Computed values

* tetragonal Cs₂Cu₂TiS₄ [P4₂/mcm]: r²SCAN+rVV10 gap slope with pressure -6.8 meV/GPa, calculated gap slope with log volume 0.27 eV, calculated least direct gap slope with log volume 1.23 eV, hydrostatic bulk modulus 39.4 GPa
* C12H12CuN12 [C2/c]: r²SCAN+rVV10 gap slope with pressure -7.6 meV/GPa, calculated gap slope with log volume 0.12 eV, calculated least direct gap slope with log volume 0.10 eV, hydrostatic bulk modulus 16.0 GPa
* hexagonal Hf₂N₂Se [P6₃/mmc]: DFT-r2SCAN gap slope with pressure -1.1 meV/GPa, calculated gap slope with log volume 0.18 eV, calculated least direct gap slope with log volume -1.10 eV, hydrostatic bulk modulus 169 GPa
* monoclinic praseodymium aluminum borate: DFT-r2SCAN (remark: 4f levels left out) gap slope with pressure 6.2 meV/GPa, calculated gap slope with log volume -1.16 eV, calculated least direct gap slope with log volume -1.16 eV, hydrostatic bulk modulus 187 GPa
* orthorhombic La₃BiO₇ [Cmcm]: DFT-r2SCAN gap slope with pressure 28.4 meV/GPa, calculated gap slope with log volume -3.30 eV, calculated least direct gap slope with log volume -3.52 eV, hydrostatic bulk modulus 116 GPa
* monoclinic barium carbonate: DFT-r2SCAN gap slope with pressure 24.5 meV/GPa, calculated gap slope with log volume -1.01 eV, calculated least direct gap slope with log volume -1.24 eV, hydrostatic bulk modulus 41.1 GPa [expt.: BaCO3 (witherite, Pnma): bulk modulus 50.4 GPa (single crystal, 298 K, high-pressure X-ray diffraction)]
* rhombohedral Mg₃TeO₆ (magnesium orthotellurate) [R3]: DFT-r2SCAN gap slope with pressure 48.0 meV/GPa, calculated gap slope with log volume -7.24 eV, calculated least direct gap slope with log volume -7.20 eV, hydrostatic bulk modulus 151 GPa
* monoclinic C₈H₂Cu₂N₁₂O [C2/c]: r²SCAN+rVV10 gap slope with pressure -170 meV/GPa, calculated gap slope with log volume 4.19 eV, calculated least direct gap slope with log volume 4.19 eV, log moment slope with log volume 0.15, hydrostatic bulk modulus 24.7 GPa
* rhombohedral Mg₂MnHfO₆ [R3]: r²SCAN+U gap slope with pressure 25.4 meV/GPa, calculated gap slope with log volume -4.87 eV, calculated least direct gap slope with log volume -4.39 eV, log moment slope with log volume 0.48, hydrostatic bulk modulus 192 GPa
* monoclinic Sr₆Co₅O₁₅ [C2]: r²SCAN+U gap slope with pressure -29.8 meV/GPa, calculated gap slope with log volume 3.32 eV, calculated least direct gap slope with log volume 3.30 eV, log moment slope with log volume 0.78, hydrostatic bulk modulus 112 GPa
* szomolnokite (FeSO4·H2O) [C2/c]: r²SCAN+U gap slope with pressure -13.4 meV/GPa, calculated gap slope with log volume 0.63 eV, calculated least direct gap slope with log volume 0.68 eV, log moment slope with log volume 0.01, hydrostatic bulk modulus 46.9 GPa [expt.: bulk modulus 45 GPa (high-pressure diffraction)]
* monoclinic Rb₄K₂Fe₂O₅ [C2/m]: r²SCAN+U gap slope with pressure 87.7 meV/GPa, calculated gap slope with log volume -3.13 eV, calculated least direct gap slope with log volume -3.13 eV, log moment slope with log volume 0.11, hydrostatic bulk modulus 35.7 GPa
* rhombohedral iron(III) sulfate: r²SCAN+U gap slope with pressure 38.3 meV/GPa, calculated gap slope with log volume -1.97 eV, calculated least direct gap slope with log volume -2.00 eV, log moment slope with log volume -0.01, hydrostatic bulk modulus 51.4 GPa
* monoclinic KBS₄O₁₄ [Cc]: DFT-r2SCAN gap slope with pressure 53.9 meV/GPa, calculated gap slope with log volume -0.66 eV, calculated least direct gap slope with log volume -0.73 eV, hydrostatic bulk modulus 12.3 GPa
* rhombohedral MgSiF₆ (magnesium fluorosilicate) [R3̄]: DFT-r2SCAN gap slope with pressure 188 meV/GPa, calculated gap slope with log volume -5.26 eV, calculated least direct gap slope with log volume -5.26 eV, hydrostatic bulk modulus 28.0 GPa
* MgMnF4 [P21/c]: r²SCAN+U gap slope with pressure -3.2 meV/GPa, calculated gap slope with log volume 0.31 eV, calculated least direct gap slope with log volume 0.27 eV, log moment slope with log volume 0.04, hydrostatic bulk modulus 94.9 GPa
* KLiTcCl6 [P-31c]: r²SCAN+rVV10 gap slope with pressure -26.0 meV/GPa, calculated gap slope with log volume 0.44 eV, calculated least direct gap slope with log volume 0.50 eV, log moment slope with log volume 0.04, hydrostatic bulk modulus 17.1 GPa
* monoclinic Ba₂CrNbS₆ [C2/m]: DFT-r2SCAN gap slope with pressure -25.0 meV/GPa, calculated gap slope with log volume 1.44 eV, calculated least direct gap slope with log volume 1.44 eV, log moment slope with log volume 0.38, hydrostatic bulk modulus 57.8 GPa
* rhombohedral BaMn(SO₄)₂ [R3̄]: r²SCAN+U gap slope with pressure 33.1 meV/GPa, calculated gap slope with log volume -1.86 eV, calculated least direct gap slope with log volume -2.11 eV, log moment slope with log volume 0.00, hydrostatic bulk modulus 56.2 GPa
* Ga4TeSe3 [P63mc]: r²SCAN+rVV10 gap slope with pressure -47.8 meV/GPa, calculated gap slope with log volume 1.24 eV, calculated least direct gap slope with log volume 1.24 eV, hydrostatic bulk modulus 26.0 GPa
* monoclinic BaHfWN₄ [P2₁/m]: DFT-r2SCAN gap slope with pressure -0.4 meV/GPa, calculated gap slope with log volume 0.03 eV, hydrostatic bulk modulus 73.1 GPa
* orthorhombic SrSnOTe [Pnma]: r²SCAN+rVV10 gap slope with pressure 109 meV/GPa, calculated gap slope with log volume -3.16 eV, calculated least direct gap slope with log volume -2.56 eV, hydrostatic bulk modulus 29.1 GPa
* hexagonal Cs₃Fe₂Br₉ [P6₃/mmc]: r²SCAN+U+rVV10 gap slope with pressure -41.2 meV/GPa, calculated gap slope with log volume 0.65 eV, calculated least direct gap slope with log volume 0.58 eV, log moment slope with log volume 0.05, hydrostatic bulk modulus 15.9 GPa
* tetragonal Rb₂PtH₄ [P4₂/mnm]: DFT-r2SCAN gap slope with pressure 90.3 meV/GPa, calculated gap slope with log volume -1.42 eV, calculated least direct gap slope with log volume -1.54 eV, hydrostatic bulk modulus 15.8 GPa
* NaZnMoO4(OH) [Pnma]: DFT-r2SCAN gap slope with pressure -66.8 meV/GPa, calculated gap slope with log volume 4.13 eV, calculated least direct gap slope with log volume 4.61 eV, hydrostatic bulk modulus 61.9 GPa
* orthorhombic Cr₂SnTeO₈ [Cmmm]: r²SCAN+U gap slope with pressure 15.7 meV/GPa, calculated gap slope with log volume -3.32 eV, calculated least direct gap slope with log volume -3.30 eV, log moment slope with log volume 0.15, hydrostatic bulk modulus 212 GPa
* tetragonal Ti₂Ni₂InBi [I4̄2d]: DFT-r2SCAN gap slope with pressure 3.2 meV/GPa, calculated gap slope with log volume -0.40 eV, calculated least direct gap slope with log volume -0.40 eV, hydrostatic bulk modulus 124 GPa
* helvine (Be₃Mn₄Si₃O₁₂S): r²SCAN+U gap slope with pressure 11.7 meV/GPa, calculated gap slope with log volume -1.41 eV, calculated least direct gap slope with log volume -1.61 eV, log moment slope with log volume 0.07, hydrostatic bulk modulus 121 GPa [expt.: bulk modulus 111 GPa (helvite, single crystal, single-crystal compression)]
* orthorhombic Cs₂GeP₂ [Ibam]: r²SCAN+rVV10 gap slope with pressure -24.4 meV/GPa, calculated gap slope with log volume 0.52 eV, calculated least direct gap slope with log volume 0.31 eV, hydrostatic bulk modulus 21.5 GPa
* rhombohedral MgMn₄O₈ [R3̄m]: r²SCAN+U gap slope with pressure -7.5 meV/GPa, calculated gap slope with log volume 0.73 eV, calculated least direct gap slope with log volume 0.71 eV, log moment slope with log volume 0.33, hydrostatic bulk modulus 96.9 GPa
* monoclinic C₇H₇CaNO₆ [C2/c]: r²SCAN+rVV10 gap slope with pressure -108 meV/GPa, calculated gap slope with log volume 1.69 eV, calculated least direct gap slope with log volume 1.33 eV, hydrostatic bulk modulus 15.6 GPa
* orthorhombic BaYb₂O₄ [Pnma]: DFT-r2SCAN gap slope with pressure 1.7 meV/GPa, calculated gap slope with log volume -0.22 eV, calculated least direct gap slope with log volume -0.31 eV, log moment slope with log volume 0.02, hydrostatic bulk modulus 129 GPa